Calculated properties

- Ni₂TiSi₂O₈ (space group No. 4): r2SCAN+U volume per atom 10.7 Å3/atom
- Ca₃(AsO₄)₂ (space group No. 167): HSE06 calculated direct gap Eg^dir 4.77 eV
- AgInHfS₄ (space group No. 10): r2SCAN+rVV10 calculated band gap Eg 1.02 eV
- AlO(OH) (space group No. 186): the RPA on formation and cohesion (on r2SCAN's orbitals) RPA formation energy -2.52 eV/atom, RPA cohesive energy 5.14 eV/atom; vs observed: Al2O3(H2O) (boehmite, Cmcm): formation enthalpy -1975.4 kJ/mol (298 K)
- CuAlTe₂ (space group No. 115): r2SCAN crystallographic density Dx 5.24 g cm⁻³, energy above the convex hull of competing phases 8 meV per atom, E_coh 3.42 eV/atom; vs observed: CuAlTe2 (chalcopyrite, I-42d): density 5.5 g/cm³
- Be₂WMoN₄ (space group No. 31): r2SCAN B0 298 GPa
- Ca₉Sb₂(BO₃)₃As (space group No. 194): r2SCAN magnetization M 0.00 μB/atom
- ZrFe₃ (space group No. 166), (011̄8) facet: r2SCAN surface energy per unit area 2.32 J/m^2
- CaWB4 (space group Cmmm): r2SCAN magnetization M 0.00 μB/atom
- wurtzite CdTe (space group P63mc): HSE06+D3 calculated band gap Eg 1.72 eV; vs observed: CdTe (P63mc): band gap 1.47 eV (film, UV-Vis absorption)
- BaZr₄N₆ (space group No. 63), (130) facet: r2SCAN surface energy per unit area 1.09 J/m^2
- Tm₂MgCS₂ (space group No. 164): r2SCAN+rVV10 energy above the convex hull of competing phases 10 meV per atom